Simulation summary

compound	space group	system	lab value	theory	remark	result
chalcostibite CuSbS2	Pnma, #62	-	a = 6.016, b = 3.797, c = 14.499 Å (diffraction, on the paper's own axes)	revTPSS	-	cell parameter a 6.024 angstrom; cell length b 3.799 angstrom; cell parameter along the c axis 14.237 angstrom
bcc Nb	-	-	a = 3.294 Å (bcc, 293 K, X-ray diffraction)	r2SCANh	-	cell parameter a 3.304 angstrom
BiMnO3	C2/c	-	a = 9.569, b = 5.602, c = 9.879 Å (single crystal, 4.8 K, single-crystal X-ray diffraction, on the paper's own axes)	HSEsol	-	cell parameter a 9.475 angstrom; cell length b 5.579 angstrom; cell parameter along the c axis 9.792 angstrom; angle β between lattice vectors a and c 111.18 degrees
zinc-blende BSb	-	-	-	revTPSS	-	cell parameter a 5.230 angstrom
Mg3Sb2	P-3m1	-	a = 4.582, c = 7.244 Å (hexagonal)	revTPSS	-	cell parameter a 4.564 angstrom; cell parameter along the c axis 7.216 angstrom
Hf5Sn3	P63/mcm	-	a = 8.39 Å (Mn5Si3 type)	MS2	-	cell parameter a 8.346 angstrom; cell parameter along the c axis 5.647 angstrom
hcp Er	-	-	a = 3.56, c = 5.596 Å (hcp, 293 K, X-ray diffraction)	HSE06 hybrid DFT	-	cell parameter a 3.576 angstrom; cell parameter along the c axis 5.756 angstrom
half-Heusler PtYSb	-	-	a = 6.532 Å (powder)	revTPSS	-	cell parameter a 6.547 angstrom
rock-salt SmS	Fm-3m, #225	4f in valence	a = 5.962 Å (NaCl type, powder, 301 K, X-ray diffraction)	r2SCAN+U	-	cell parameter a 6.000 angstrom
face-centered cubic Ir	-	-	a = 3.839 Å (293 K)	PBE0	-	cell parameter a 3.825 angstrom
hcp Dy	-	-	a = 3.59, c = 5.646 Å (hcp)	B3LYP	-	cell parameter a 3.642 angstrom; cell parameter along the c axis 5.802 angstrom
ZrCl3	P63/mcm	-	a = 6.384, c = 6.134 Å (powder, Guinier X-ray diffraction)	BLYP	it relaxed far from the starting structure	cell parameter a 11.201 angstrom; cell parameter along the c axis 6.181 angstrom